Simulation summary

crystal & symmetry & theory & ΔH$_f$ [eV per atom] & measured \\
\hline
La2Al17 & R-3m & r²SCAN & -0.18 & - \\
M'-type yttrium tantalate & - & r2SCAN+rVV10 & -3.62 & formation enthalpy = -2067 kJ/mol, or -3.571 eV/atom (M' monoclinic, powder, 298 K, oxide melt solution calorimetry with literature oxide enthalpies) \\
monoclinic PtSeO$_4$ & C2/c & r²SCAN & -0.47 & - \\
orthorhombic KZrVF$_7$ & Pnna & r2SCAN+U & -3.59 & - \\
monoclinic LiSrMgSiN$_3$ & C2/m & r²SCAN & -1.15 & - \\
cubic MgZn$_3$Se$_4$ & P$\bar{4}$3m & r²SCAN & -0.99 & - \\
triclinic Na$_6$ScTa$_3$Si$_6$O$_{24}$ & P1 & r²SCAN & -2.92 & - \\
Cu2CdSnSeS3 & Cm & HSEsol & -0.53 & - \\
monoclinic Cu$_2$ZnSiTe$_2$S$_2$ & C2 & r2SCAN+rVV10 & -0.38 & - \\
tetragonal Hf$_3$SiO$_8$ & I$\bar{4}$2m & r2SCAN+rVV10 & -3.64 & - \\
hexagonal potassium hexafluoromanganate(IV) & P6$_3$mc & HSE06 & -2.80 & - \\
cubic LiPrIn$_2$ & Fm$\bar{3}$m & r2SCAN+rVV10 & -0.49 & - \\
orthorhombic Ta$_2$BC & Cmcm & GGA-PBEsol & -0.74 & - \\
orthorhombic CsNaF$_2$ & Cmcm & r2SCAN+rVV10 & -2.88 & - \\
hexagonal Pt$_2$SnBi & P$\bar{6}$m2 & r²SCAN & -0.41 & - \\
tetragonal Cu$_2$WTe$_4$ & I$\bar{4}$2m & r2SCAN+rVV10 & -0.06 & - \\
orthorhombic Ag$_2$GeSeS$_2$ & Cmc2$_1$ & r²SCAN & -0.28 & - \\
cubic ZrAuIn & F$\bar{4}$3m & r²SCAN & -0.61 & - \\
tetragonal Ca$_4$ZnO$_5$ & I4/m & r²SCAN & -2.84 & - \\
orthorhombic ZnV$_3$O$_7$ & Pnma & r²SCAN & -2.41 & - \\
cubic AgCdSb & F$\bar{4}$3m & r²SCAN & -0.01 & - \\
hexagonal Sc$_3$NiAl$_3$Ge$_2$ & P$\bar{6}$2m & r²SCAN & -0.79 & - \\
EuAl2S4 & Fddd & r²SCAN & -1.67 & - \\
cubic gallium & Fm$\bar{3}$m & r2SCAN+rVV10 & 0.13 & - \\